Calculated properties

Compound	Symmetry	System	Theory	Remark	Result	measured
tetragonal Sr₃Rh₂O₇	I4/mmm	-	MACE-MPA-0 (machine-learned potential)	-	cell volume per atom 13.6 Å^3/atom	-
In₃GaSe₃S	-	two-dimensional (2D) nanosheet	PBEsol	doubtful	direction-averaged hole mass m_h (harmonic mean) 5.657 mₑ	-
trigonal HfSeTe	P3m1	-	PBE+D3(BJ)	-	cell volume per atom 26.6 Å^3/atom	-
tetragonal CoCdIn₄	I4/mcm	-	PBE	-	lattice parameter along the a axis 6.854 Å; length of lattice vector c 11.23 Å	-
Ga2AsSb	Pmc21	-	SevenNet-0+D3(BJ) (machine-learned potential)	-	cell volume per atom 25.6 Å^3/atom	-
rhombohedral SbFeO₃	R3c	-	r2SCAN+rVV10	not the ground state	max. atomic spin moment m_s 4.117 μB	-
tetragonal InSb	P4/mmm	-	PBEsol	-	cell volume per atom 28.0 Å^3/atom	InSb (F-43m): volume 34.12 Å³/atom (diffraction)
YSc2Ga3N6	Cm	-	LDA	doubtful: it includes the strain energy of another functional's geometry	ΔE_f -1.28 eV atom⁻¹	-
triclinic InGa₃Al₂P₂As₄	P1	+2% strain applied along the [100] axis	PBEsol	-	distance from As to its farthest first-shell neighbor 2.610 Å; mean strain normal to the load axis -0.486 %	-
orthorhombic YNiGa₃	Cmmm	-	PET-OMat-S (machine-learned potential)	-	cell volume per atom 18.4 Å^3/atom	-
ZrTiC2	R-3m	-	r2SCAN	-	ρ 5.828 g/cm³; avg. NN distance r_NN 2.242 Å; lattice parameter along the a axis 3.209 Å; length of lattice vector c 15.63 Å; average distance from the Ti site to its 6 nearest neighbors 2.219 Å	-
hexagonal SnMoS₂Se₂	P6̄m2	-	HSE06	doubtful: the step to a band edge, which was taken from another method's bands, may not hold here	theoretical bandgap 0.29 eV	-
beta-NiMn	-	under +3% shear between [001] and [110]	LDA	-	D(E) averaged from about 0.2 eV below to about 0.2 eV above E_F 1.093 states/eV per atom; spin polarization around the Fermi energy -32.20 %; max. atomic spin moment m_s 3.203 μB; energy relative to the unstrained structure 3.899 meV atom⁻¹; shearing stress (τ) 3.614 GPa	-
TiSi2	Fm-3m	-	r2SCAN	-	cell volume per atom 17.4 Å^3/atom	TiSi2 (Fddd): volume 14.14 Å³/atom (diffraction)
cubic BaZrO₃	Pm3̄m	+2% strain applied along the [111] axis	LDA	-	theoretical bandgap 2.98 eV	unstrained BaZrO3 (Pm-3m): band gap 4.93 eV (powder, diffuse reflectance)
trigonal SnSi₄C₅	P3m1	+1.5% biaxial strain in (0001), no Poisson relaxation	HSE06@PBE	-	theoretical bandgap 1.85 eV	-